Crystal & Space group & Case & Functional & Remark & Maximum zone-center phonon frequency (no LO-TO splitting) [cm⁻¹] & experimental value \\
\hline
TiNbMoAl & P4mm & - & SevenNet-0 (machine-learned potential) & without LO-TO splitting & 253 & - \\
Mn$_2$Mo & No. 139 & - & PBEsol & without LO-TO splitting & 208 & - \\
Mg$_3$Zr$_2$ & No. 166 & (0001) in-plane biaxial strain of +3% & HISS & without LO-TO splitting & 243 & - \\
LiRh2Si & Fm-3m & - & MACE-MPA-0 (machine-learned potential) & without LO-TO splitting & 450 & - \\
GaAl$_2$N$_3$ & No. 156 & (0001) in-plane biaxial strain of -1% & PBEsol & without LO-TO splitting & 784 & - \\
SrZnPd$_2$Ga & No. 119 & - & PBEsol & without LO-TO splitting & 193 & - \\
MgYGaGe$_2$ & No. 156 & - & HSE06 & without LO-TO splitting & 295 & - \\
YHfCu$_4$Al$_2$ & No. 187 & - & MACE-MPA-0 (machine-learned potential) & without LO-TO splitting & 291 & - \\
AgCuZnSiSe4 & I-4 & - & PBEsol & without LO-TO splitting & 375 & - \\
L21 ZrPd$_2$Al & - & (001) in-plane biaxial strain of +3% & MACE-MPA-0 (machine-learned potential) & without LO-TO splitting & 244 & - \\
MnFe3 & Pm-3m & - & HSE06 & without LO-TO splitting & 289 & - \\
cubic BaZrO$_3$ & - & [110]–[001] shear strain: +1.5% & PBEsol & without LO-TO splitting & 507 & unstrained BaZrO3 (cubic perovskite, Pm-3m): highest zone-centre phonon = 520 cm⁻¹ (ceramic, IR spectroscopy) \\